Calculated properties

PbAlO(BO3) in Pnma / vdW-DF2 / B_0 74 GPa
Heusler Co2MnSi / revTPSS / formation energy from the elements -0.55 eV/atom; vs lab value: formation enthalpy -169.6 kJ/mol (powder, 298 K, high-temperature direct synthesis calorimetry)
Li2PbGeS4 in I-42m, on the r2SCAN structure / G0W0@r2SCAN / calculated direct gap E_g^dir 3.63 eV
Cr5B3 in I4/mcm / DFT (PBE) / total magnetic moment per atom 0.00 Bohr magnetons per atom
alpha′-NaV2O5 / r2SCAN+D4 / m_spin(V) 0.36 μ_B
matlockite-type BiOBr, on the r2SCAN+rVV10 structure / QSGW with the vertex / calculated direct gap E_g^dir 4.06 eV; vs lab value: smallest direct gap 3.0 eV (293 K, optical absorption)
ThRh3 in Pm-3m / DFT (r2SCAN) / V/N 17.3 Å³/atom; vs lab value: volume 17.82 Å³/atom (diffraction)
rock-salt RbI / rVV10 / modulus of elasticity in shear (isotropic) 5.75 GPa / aggregate Young's modulus 15.1 GPa / isotropic transverse contraction ratio 0.309 / elastic modulus C11 34.3 GPa / elastic modulus C12 2.6 GPa / elastic modulus C13 2.6 GPa; vs lab value: shear modulus 5.03 GPa, Young's modulus 13.04 GPa (NaCl structure, polycrystal, 298 K, Voigt-Reuss-Hill average of single-crystal constants, from single-crystal elastic constants), Poisson's ratio 0.303 (rock salt, 298 K, Hill average of measured single-crystal constants, ultrasonic pulse), C11 25.8 GPa (295 K), C12 3.75 GPa (rock salt, single crystal)
Dy2O3 in Ia-3 / HSEsol (remark: 4f levels left out) / calculated direct gap E_g^dir 5.49 eV; vs lab value: band gap 5.0 eV
CsYTe3O8 in R-3, on the r2SCAN structure / PBE0 / calculated band-gap energy 5.40 eV
CrBr3 in R-3 / DFT (r2SCAN) / V/N 28.2 Å³/atom; vs lab value: volume 25.74 Å³/atom (diffraction)
K2Au2SnS4 in P-1 / DFT (PBE) / a-axis length 7.493 Å / b-axis lattice constant 8.477 Å / lattice constant c 9.547 Å / α 71.00 degrees / beta 81.89 degrees
Bi2Hg3S2Cl8 in C2/m, on the r2SCAN+rVV10 structure / hybrid DFT (HSE06) / calculated band-gap energy 4.05 eV; vs lab value: optical gap 3.26 eV (at an unstated temperature, by optical measurement)
Ba3Cr2O8 in R-3m / hybrid DFT (HSE06) / m_spin(Cr) 0.75 μ_B
delafossite CoPdO2 in R-3m / r2SCAN+rVV10 / modulus of elasticity in shear (isotropic) 97.0 GPa / aggregate Young's modulus 256 GPa / isotropic transverse contraction ratio 0.320 / elastic modulus C11 360 GPa / elastic modulus C12 137 GPa / elastic modulus C13 146 GPa
BiVO2(SeO3)2 in P21/c / B3LYP (remark: it relaxed far from the starting structure) / V/N 16.3 Å³/atom; vs lab value: volume 13.71 Å³/atom (293 K, diffraction)